Computed values

With DFT-PBEsol, we obtain for the (11-20) surface of WMoCr (space group P3m1) (8.6 Å film) a surface energy per unit area of 3.34 J m⁻².
With WC, we obtain for a Pd-on-Rh substitution (site 3 of 3) in ordered W0.2Mo0.8Rh (space group P4/mmm) (20% Pd doping) a density of states within about 0.4 eV of the Fermi energy of 0.701 states/eV per atom.
Calculations on Sc2NiAl4Ge2 (space group I4/mmm) with vdW-DF3-opt1 yield a density of states within about 0.2 eV of the Fermi energy of 0.355 states/eV per atom.
With rVV10, we obtain for Ta3MnSe8 (space group Imm2) (remark: not the ground state) a density of states within about 0.4 eV of the Fermi energy of 0.560 states/eV per atom, a spin polarization P close to the Fermi level of -13.19 % and a largest single-site spin moment (m_max) of 2.400 Bohr magnetons.
Calculations on the (110) surface of Au13Cu2 (space group P-1) (7.9 Å film) with DFT-r2SCAN yield a density of states within about 0.2 eV of the Fermi energy of 0.269 states/eV per atom.
Calculations on Re substituting for Si in Bi4Si3O12 (space group I-43d) (1 in 6) with DFT-r2SCAN yield a mean dopant–neighbour distance over the 4 closest atoms of 1.886 Å and a ΔV_atom/V_atom of 2.613 %.
Calculations on the (010) surface of Sc2Pt2Ga3Al (space group Cm) (6.3 Å film) with r2SCAN+SOC (remark: doubtful: it includes the strain energy of another functional's geometry) yield a surface energy per unit area of 1.71 J m⁻².
Experimentally, undoped Ca3V2O8 (R3c) has a band gap of 3.55 eV (powder, UV-vis diffuse reflectance). With DFT-HSE06, we obtain for a Pt-on-vanadium substitution in Ca3V2O8 (space group C2/m) (1/8 substitution) a calculated widest band gap in the vicinity of the Fermi level of 2.114 eV, a calculated gap between the highest occupied and lowest unoccupied levels of 2.114 eV, a total spin moment per cell of 3 Bohr magnetons and a largest single-site spin moment (m_max) of 1.037 Bohr magnetons.
With DFT-r2SCAN, we obtain for SmCoSb2 (space group P4/nmm) a density of states within about 0.2 eV of the Fermi energy of 1.313 states/eV per atom, a spin polarization P close to the Fermi level of 59.70 % and a largest single-site spin moment (m_max) of 5.598 Bohr magnetons.
Calculations on B2 TiRu (space group Pm-3m) with r2SCAN+rVV10+SOC yield a density of states within about 0.4 eV of the Fermi energy of 0.247 states/eV per atom.
With DFT-HSE06, we obtain for a Sb-on-Cd substitution (site 4 of 4) in Cd4Zn3Te7 (space group Imm2) (1/8 substitution) a unit-cell parameter a of 4.494 Å, a cell length b of 4.486 Å, a lattice parameter c of 46.04 Å, a mean dopant–neighbour distance over the 4 closest atoms of 3.069 Å and a ΔV_atom/V_atom of 1.891 %.
Calculations on the (10-11) surface plane of Pd2AgSn4 (space group R-3m) (film 11.2 angstroms in thickness) with DFT-HSE06 (remark: doubtful: it includes the strain energy of another functional's geometry) yield a surface energy per unit area of 0.67 J m⁻².
With PET-MAD-S 1.6 (machine-learned potential), we obtain for Ba4MgIn (space group P4/mmm) a B_0 of 13 GPa.
With DFT-r2SCAN, we obtain for the (0001) surface plane of MnPt3 (space group P63/mmc) (film 6.8 angstroms in thickness) a density of states within about 0.2 eV of the Fermi energy of 0.781 states/eV per atom, a spin polarization P close to the Fermi level of -6.90 % and a largest single-site spin moment (m_max) of 4.345 Bohr magnetons.
With r2SCAN+SOC, we obtain for Y6RuRh5 (space group Cmmm) (remark: doubtful: it includes the strain energy of another functional's geometry) a ΔH_f of -0.81 eV/atom.
Calculations on a Ge-on-Ni substitution in BaNiO3 (space group P63mc) (1/6 substitution) with sX-LDA yield a calculated widest band gap in the vicinity of the Fermi level of 3.199 eV and a calculated gap between the highest occupied and lowest unoccupied levels of 3.199 eV.